Simulation summary

Within r²SCAN, rhombohedral BiTlS2 [R-3m] is found to have a lattice parameter a of 4.124 Å and a c-axis length of 22.278 Å. As measured, BiTlS2 (R-3m) has a = 4.104, c = 21.93 Å (X-ray diffraction).
Within OFR2, olivine-type Mg2GeSe4 is found to have a calculated bandgap of 1.57 eV. As measured, it has a band gap of 2.02 eV (orthorhombic, single crystal).
Within G0W0@r²SCAN, triclinic Fe2B2O5 [P-1] (using the r2SCAN+U-optimized structure) is found to have a calculated bandgap of 2.90 eV. Experimentally, it has a band gap of 3.6 eV (absorption edge from diffuse reflectance).
Cr5Si3 [I4/mcm] was studied in r²SCAN+D3, where its spin moment per Cr atom equals 2.11 Bohr magnetons and its spin moment per Si atom equals 0.00 Bohr magnetons.
Within optB88-vdW, Reuss's bound, as under hydrostatic pressure, sylvanite (AuAgTe4) is found to have a compression modulus of 34 GPa. When it is measured, the bulk modulus is 41.1 GPa (low-pressure monoclinic P2/c, single crystal, 300 K, high-pressure XRD).
D024 Pd3Ti was studied in OFR2, where its E_f equals -0.67 eV atom⁻¹. Experiment gives it a formation enthalpy of -260 kJ/mol (powder, direct synthesis calorimetry).
Within revTPSS, Ca4Al6WO16 [I-43m] is found to have an E_f of -2.93 eV atom⁻¹.
MnGeAs2 [I-42d] was studied in rVV10, where its spin moment per Mn atom equals 3.62 Bohr magnetons.